orthorhombic bismuth metasilicate (No. 36), -1% strain applied along the [100] axis / r2SCAN / lattice constant a: 15.08 angstrom / lattice parameter b: 5.512 angstrom / cell length c: 5.345 angstrom / density: 7.862 g/cm3 / mean nearest-neighbour (NN) spacing: 1.892 angstrom / minimum first-shell distance around Si: 1.608 angstrom; vs experiment: Bi2SiO5 (Cmc21): a = 15.19, c = 5.314 Å (on the paper's own axes)
tetragonal Co2PdPt5 (No. 139) / r2SCAN / lattice constant a: 5.465 angstrom / cell length c: 7.736 angstrom / density: 17.24 g/cm3 / mean nearest-neighbour (NN) spacing: 2.733 angstrom / minimum first-shell distance around Pt: 2.733 angstrom / longest center-to-vertex distance in the Pt coordination polyhedron: 2.734 angstrom
PbCd4S3Se2 (C2/m) / r2SCAN / lattice constant a: 13.25 angstrom / lattice parameter b: 3.981 angstrom / cell length c: 9.804 angstrom / density: 6.709 g/cm3 / mean nearest-neighbour (NN) spacing: 2.751 angstrom / conventional-cell β: 119.3 °
monoclinic Sb2O3 (antimony(III) oxide) (No. 14), biaxial ε∥ = -2.4%, (010) plane / rVV10 / lattice constant a: 5.540 angstrom / lattice parameter b: 8.881 angstrom / cell length c: 7.404 angstrom / density: 5.835 g/cm3 / mean nearest-neighbour (NN) spacing: 2.050 angstrom / minimum first-shell distance around O: 2.037 angstrom; vs experiment: unstrained Sb2O3 (valentinite, Pccn): density 5.67 g/cm³